How well do first-principles methods describe KNaCuSi4O10 (P-1)?

### Density
| source | value | notes |
|---|---|---|
| r²SCAN+U | 2.91 g/cm³ | calculated |
| r2SCAN | 2.9 g/cm³ | calculated |
| experiment | 2.75 g/cm³ | litidionite, triclinic |
| experiment | 2.85 g/cm³ | litidionite, calculated from X-ray cell |

### Volume
| source | value | notes |
|---|---|---|
| r²SCAN+U | 13.37 Å³/atom | calculated |
| r2SCAN | 13.41 Å³/atom | calculated |
| experiment | 13.42 Å³/atom | diffraction |
| experiment | 13.44 Å³/atom | diffraction |